Simulation summary

Crystal; Space group; Functional; Formation energy [eV per atom]; experiment
Y5Rh4; Pnma; DFT (r2SCAN); -0.80; -
Mg14Ge17N32; P1; DFT (r2SCAN); -0.63; -
Ti2TcFe; Fm-3m; DFT (r2SCAN); -0.37; -
Co3NiSi4; P1; DFT (r2SCAN); -0.42; -
Zr3C2Te; R3m; DFT (r2SCAN); -1.00; -
CeBiHf10O24; P1; DFT (r2SCAN); -3.52; -
Mg2Pt13Ag5; R3m; DFT (r2SCAN); -0.27; -
MgCu4In; F-43m; DFT (r2SCAN); -0.12; -
Ca3Be4P4F2; I4/mmm; DFT (r2SCAN); -1.61; -
Y2Cu2O2(OH)SeS; R-3m; r²SCAN+D4; -2.08; -
CsK2Bi2Ta3O12; C2/m; DFT (r2SCAN); -2.40; -
Mn2Co8Ir10B; P63/mmc; DFT (r2SCAN); -0.05; -
Nd2CuO4-type La2PdO4; -; hybrid DFT (HSE06); -2.69; -
Ba3Si4; Cmcm; DFT (r2SCAN); -0.46; Ba3Si4 (P42/mnm): formation enthalpy = -355 kJ/mol, or -0.525 eV per atom (give or take 0.032, by Knudsen effusion)
V5B6; I41/amd; DFT (r2SCAN); -0.89; -
BaSc6Ir6Al2Sb2; P-4m2; DFT (r2SCAN); -1.09; -